Simulation summary

rhombohedral Sn3GeS4 (space group #146) was studied in r2SCANh, where its calculated smallest valence-to-conduction band separation at the same k-point equals 2.08 eV, its calculated band gap with SOC equals 2.05 eV, its density equals 4.58 g/cm³ and its energy relative to competing phases equals 27 meV/atom. In experiments on Ge0.25Sn0.75S (Pnma), the smallest direct gap is 1.31 eV (nanostructure, diffuse reflectance) and the band gap is 1.27 eV (nanostructure, diffuse reflectance).
Within r2SCAN+U, the (100) surface of CaFeSbO5 (space group C2/c) is found to have an E_surf of 1.22 J/m2.
rhombohedral Al4NiCaAs2 (space group #166) was studied in r²SCAN, where its total magnetic moment per atom equals 0.00 μB per atom.
Within HSE06, with r2SCAN's spin-orbit correction, cubic YN (space group #216) (wavelength: 266, thickness: 1000, diameter: 30, bias: 2, gap: HSE06, bands: hse06) is found to have a calculated energy gap of the photodiode's absorbing layer of 3.04 eV.
Within r²SCAN, monoclinic Ta2Se (space group #12) is found to have a bulk elastic modulus of 143 GPa.
orthorhombic Ga3Fe2N5 (space group #36) was studied in r²SCAN, where its largest site-resolved magnetic moment equals 3.44 μB, its spontaneous magnetization equals 0.00 T and its energy by which FM order is favored over the best competing order equals -396 meV per magnetic atom.
trigonal Al3Pt2O6H (space group #164) was studied in r2SCAN+D4, where its modulus of rigidity (G) equals 103 GPa and its modulus of elasticity equals 268 GPa.
orthorhombic TcNb5Hf2 (space group #25) was studied in r²SCAN, where its cell volume per atom equals 18.3 Å³ per atom.
Within r²SCAN, rhombohedral AlGaF6 (space group #148) is found to have a r2SCAN-calculated ε_inf of 2.07.
rhombohedral WNbZr7 (0001) (space group #146) was studied in r²SCAN, where its E_surf equals 1.80 J/m2.
MgHfZr (space group I4mm) was studied in r²SCAN, where its current spin polarization P (majority minus minority) equals 0.00 %, its lowest intraband plasma frequency over all polarization directions equals 2.33 eV, its largest plasma energy ħω_p along any direction equals 3.46 eV, its resistivity–MFP product equals 22.2 10⁻¹⁶ Ω m², its ρλ along the best axis equals 17.9 10⁻¹⁶ Ω m² and its ρλ figure of merit along the least favorable axis equals 42.8 10⁻¹⁶ Ω m².
BN (space group P-6m2) was studied in r2SCAN, for one domain at 0 K, where its absolute c-axis piezoelectric strain coefficient d_33 equals 0.0 pC/N.
Within r2SCAN+rVV10, hexagonal Hf3NiSe6 (space group #185) is found to have a largest principal effective mass of holes of 1.49 m₀, an energy separation to the next band at the valence band maximum of 0.00 eV, a minimum energy spacing between the highest and second-highest valence bands near the band edge of 0.00 eV and a splitting between the spin-up and spin-down valence band maxima of 0.00 eV.
hexagonal Ir3LaB2 (space group #191) (double counting: fixed, kelvin: 600) was studied in r2SCAN+DMFT at 600 K with a fixed double counting, paramagnetic, where its paramagnetic DMFT band gap equals 0.0 eV, its m*/m_band (DMFT) equals 1.06 and its maximum persistent local magnetic moment along one axis in the paramagnetic state (DMFT) equals 0.00 μB. As measured, Ir3LaB2 (CaCu5 type (hP6), P6/mmm) has a band gap of 0 eV (a metal, no gap).
triclinic Mo3TaO8 (011) (space group #1) was studied in r²SCAN, where its E_surf equals 1.23 J/m2.
Within r²SCAN, cubic MnTe (space group #221) is found to have an enthalpy of formation of -0.01 eV per atom. Measurements on MnTe (NiAs type, P63/mmc) find a formation enthalpy of -111.3 kJ/mol, or -0.5768 eV/atom.
Within r2SCAN+rVV10, rhombohedral In8Ba4Ge15 (space group #146) is found to have a total magnetic moment per atom of 0.00 μB per atom.
Within r2SCAN+rVV10, Th3As2Se (space group Immm) is found to have a modulus of rigidity (G) of 44 GPa and a modulus of elasticity of 117 GPa.
rhombohedral Be8Al2SiO14BF (space group #160) was studied in r²SCAN, where its total magnetic moment per atom equals 0.00 μB per atom.
Within GGA-PBEsol, tetragonal Pd4Ta (space group #87) is found to have an enthalpy of formation of -0.43 eV per atom.
LiCu2GaTi2O8 (space group Imm2) was studied in r2SCAN+U, with HSE06's ε∞, where its static dielectric constant κ equals 23.6.
rhombohedral Ni6La6P16S (21-31) (space group #160) (no spin) was studied in r²SCAN, where its E_surf equals 1.13 J/m2.
MgHfAlB6 (space group P6mm) was studied in phonons alone in r2SCAN, at 300 K, where its electronic mean free path ℓ at room temperature calculated with r²SCAN equals 42.3 nm.
tetragonal BeCu2SiSe4 (space group #82) was studied in GGA-PBEsol, where its bulk elastic modulus equals 79 GPa.